SrCoNiP2 (strontium cobalt nickel phosphide) in I-4m2, #119 was studied in PBEsol, where its a equals 3.798 angstrom and its unit-cell edge length c equals 11.13 angstrom.

Ni substituting for Co in CoPd3Si4 in Pm (1 in 4) was studied in r²SCAN, where its a equals 5.476 angstrom, its b-axis length equals 3.384 angstrom, its unit-cell edge length c equals 6.018 angstrom, its mean dopant–neighbour distance over the 6 closest atoms equals 2.394 angstrom and its lattice volume change on a per-atom basis equals 0.319 %.

Within r²SCAN, Au substituting for Cu in CuBC4N4 in P-43m (1 in 4) is found to have an a of 5.463 angstrom, a mean dopant–neighbour distance over the 4 closest atoms of 2.361 angstrom and a lattice volume change on a per-atom basis of 4.219 %.

The point defect Hf_Ti (6-fold site) in Ti5CuSb2 (titanium copper antimonide) in I4/mcm, #140 (doped with 5% hafnium) was studied in r²SCAN, where its a equals 10.42 angstrom, its unit-cell edge length c equals 5.162 angstrom, its mean dopant–neighbour distance over the 6 closest atoms equals 2.746 angstrom and its lattice volume change on a per-atom basis equals 1.114 %.

Within r²SCAN, the Ta-V-W compound Ta3VW4 in P4/mmm, #123 is found to have an a of 3.193 angstrom, a unit-cell edge length c of 12.73 angstrom, a ρ of 17.00 g cm⁻³, an average distance from each atom to its closest neighbor of 2.749 angstrom and a separation of the closest pair of atoms of 2.703 angstrom.

Hf2RuSi2 (hafnium ruthenium silicide) in P4/mbm, #127 was studied in r²SCAN, where its a equals 6.279 angstrom and its unit-cell edge length c equals 4.101 angstrom.

Within r²SCAN, Ga6AlAs7 (gallium aluminum arsenide) in R3, #146 is found to have an a of 10.61 angstrom and a unit-cell edge length c of 9.818 angstrom.

Within PBEsol, NdAsO4 in I41/a is found to have an a of 5.102 angstrom, a unit-cell edge length c of 11.43 angstrom, a ρ of 6.320 g cm⁻³, an average distance from each atom to its closest neighbor of 1.826 angstrom and a separation of the closest pair of atoms of 1.709 angstrom. Experiment gives NdAsO4 (I41/a) a = 5.105 Å (X-ray diffraction).

Within r²SCAN, HgZn3SeTe3 in R3m is found to have an a of 4.320 angstrom and a unit-cell edge length c of 85.24 angstrom.

Within r²SCAN, the point defect Zn_Al (next to 3 Ag and 9 Al) in Ag-Cu-Al compound AgCuAl2 in P3m1, #156 (1/18 substitution) is found to have an a of 2.848 angstrom, a unit-cell edge length c of 8.567 angstrom, a mean dopant–neighbour distance over the 12 closest atoms of 2.806 angstrom and a lattice volume change on a per-atom basis of -0.289 %.

PdGeTe in P213, #198 was studied in r²SCAN, where its a equals 6.329 angstrom.

Hg substituting for Zn in CdZnO2 in P-4m2 (1 in 8) was studied in r²SCAN, where its a equals 3.428 angstrom, its unit-cell edge length c equals 9.768 angstrom, its mean dopant–neighbour distance over the 4 closest atoms equals 2.253 angstrom and its lattice volume change on a per-atom basis equals 2.522 %.

Within r2SCAN+D3(BJ), the point defect P_Te (3-fold site) in Bi3Te2S in P-3m1, #164 (1/16 substitution) is found to have an a of 4.302 angstrom, a unit-cell edge length c of 23.76 angstrom, a mean dopant–neighbour distance over the 3 closest atoms of 2.742 angstrom and a lattice volume change on a per-atom basis of -1.273 %.

Within HSE06, Zn2SeMoO7 in P21 is found to have an a of 5.144 angstrom, a b-axis length of 8.505 angstrom and a unit-cell edge length c of 7.336 angstrom.

Within r²SCAN, the point defect Nb_Zn in chalcopyrite ZGP (1/8 substitution) is found to have an a of 5.476 angstrom, a unit-cell edge length c of 10.75 angstrom, a mean dopant–neighbour distance over the 4 closest atoms of 2.404 angstrom and a lattice volume change on a per-atom basis of 1.385 %.

the Mn-Ir-Ga compound Mn3Ir4Ga in Pmmm, #47 was studied in PBEsol (remark: doubtful), where its a equals 3.563 angstrom, its b-axis length equals 3.850 angstrom and its unit-cell edge length c equals 7.700 angstrom.